When CdMnSSe in Cm, monoclinic ([010], [001] shear strain component = +2.4%) is calculated with HSEsol, the total magnetic moment per atom is 0.00 μ_B/atom. When Li2TaNbO6 in C2, monoclinic ([010] axis strained uniaxially by -0.5%) is calculated with PBE, the longest center-to-vertex distance in the Nb coordination polyhedron is 2.063 Å and the mean ε_trans is 0.033 %. We ran PBE on zinc blende cadmium monosulfide (+1% (001) biaxial strain) and found that its mass density is 4.584 g/cm3, its ⟨d_NN⟩ is 2.571 Å, its minimum first-shell distance around S is 2.571 Å, its longest center-to-vertex distance in the S coordination polyhedron is 2.571 Å and its ε_⊥ (normal to the (001) plane) is -1.423 %. Experiment gives unstrained CdS (cubic, F-43m) a density of 4.82 g/cm³. We ran rVV10 on Ge2As2Te5 in P-3m1 (+1.2% biaxial strain in the (0001) plane) and found that its V/N is 29.4 Å³/atom. When rock salt lithium iodide (at a pressure of 4 GPa) is calculated with HSE06@PBE, the calculated E_g (direct) is 5.868 eV. In experiments on LiI (NaCl structure, Fm-3m) at ambient pressure, the band gap is 6.1 eV. We ran LDA on LiScO2 (lithium scandium oxide) in P-6m2, hexagonal (remark: doubtful) and found that its effective mass of electrons is 0.83 mₑ. We ran PBEsol on TiO2 in Fd-3m and found that its effective mass of electrons is 0.90 mₑ. When TiO2 (anatase, I41/amd) is measured, the electron mass is 1 m_e (smallest effective mass, slightly oxygen-deficient). We ran r2SCAN on zinc-blende GaAs in F-43m (+2% biaxial strain in the (001) plane, other dimensions held) and found that its energy difference ΔE with respect to the unstrained lattice is 8.615 meV per atom and its average in-plane normal stress (+ tensile, − compressive) is 3.020 GPa. We ran rSCAN on Ta2WCo9 in P-3m1, trigonal and found that its calculated energy band gap is 0.00 eV. We ran PBE on Ca3Hg2 in P4/mbm (+1.5% biaxial strain in the (110) plane, other dimensions held) and found that its electronic density of states near the Fermi level (within about 0.2 eV) is 0.809 states/eV per atom, its energy difference ΔE with respect to the unstrained lattice is 2.948 meV per atom and its average in-plane normal stress (+ tensile, − compressive) is 0.965 GPa. We ran r2SCAN+rVV10 on TiPt in Pm-3m (on the lattice of HfPt) and found that its electronic density of states near the Fermi level (within about 0.2 eV) is 1.454 states/eV per atom and its average Fermi velocity is 3.654 10⁵ m/s. When PtNi2Si6 in P-3m1, trigonal is calculated with SevenNet-0 (machine-learned potential), the Hill-averaged shear modulus G_H is 13.89 GPa, the E_VRH is 40.48 GPa, the elastic stiffness c11 is 169.2 GPa, the elastic stiffness c12 is 146.6 GPa, the elastic stiffness c13 is 149.4 GPa and the elastic stiffness c33 is 191.8 GPa. We ran WC on PbMgSeTe in P3m1, trigonal (at a pressure of 4.5 GPa) (remark: doubtful) and found that its effective mass of electrons is 0.43 mₑ. We ran LDA on ordered Sn0.25Si0.75 in R3, rhombohedral (remark: doubtful: it includes the strain energy of another functional's geometry) and found that its formation energy is 0.11 eV/atom. When NbW2CN2 in P-6m2, hexagonal is calculated with revPBE, the electronic density of states near the Fermi level (within about 0.2 eV) is 0.295 states/eV per atom. We ran PBEsol on CsAuO in Cmcm, orthorhombic and found that its V/N is 29.7 Å³/atom. In the lab, CsAuO (I4/mmm) shows a volume of 26.54 Å³/atom (diffraction).